Calculated properties

r2SCAN+SOC gives orthorhombic GaNi₄Ti (Cmmm, No. 65) a calculated band gap of 0.00 eV.
r²SCAN predicts that Ca2CuO3 (Immm) (+0.5% uniaxial strain along [001]) (remark: without LO-TO splitting) has a highest phonon wavenumber at q = 0 (without LO–TO splitting) of 666 1/cm. When unstrained Ca2CuO3 (Immm) is measured, the highest zone-centre phonon is 670 cm⁻¹ (powder, FTIR transmission).
PET-OMAD-S (machine-learned potential) gives trigonal Ag₂Cu₃Ni (P3̄m1, No. 164) (ε = +2% along [0001], all other strain components zero) a wavenumber of the lowest-lying optical phonon at the Brillouin zone centre (negative if imaginary) of 45.81 1/cm.
PET-MAD-S 1.6 (machine-learned potential) gives TaMo2 (Fd-3m) a wavenumber of the lowest-lying optical phonon at the Brillouin zone centre (negative if imaginary) of 137.6 1/cm.
LDA gives orthorhombic NiSr₂O₃ (Immm, No. 71) a magnetization M of 0.03 Bohr magnetons per atom.
PBEsol gives tetragonal Ni₃Sb (I4/mmm, No. 139) a C13 of 170.2 GPa, a C33 of 241.1 GPa, a C44 of 74.89 GPa, a direction-averaged ωp of 5.239 eV, a Drude plasma frequency for light polarized in the basal plane of 4.875 eV and a c-axis Drude plasma frequency of 5.900 eV.
LDA predicts that trigonal Al₃CuNiCo (P3m1, No. 156) has a DOS within ~0.2 eV of EF of 0.411 states/eV per atom.
PBEsol gives tetragonal Mg₂RbCsSb₂ (P4mm, No. 99) a C13 of 11.94 GPa, a C33 of 26.60 GPa, a C44 of 8.24 GPa, an isotropic Poisson ratio (VRH) of 0.242, an isotropic aggregate VP of 3.003 km/s and a vt (polycrystal) of 1.752 km/s.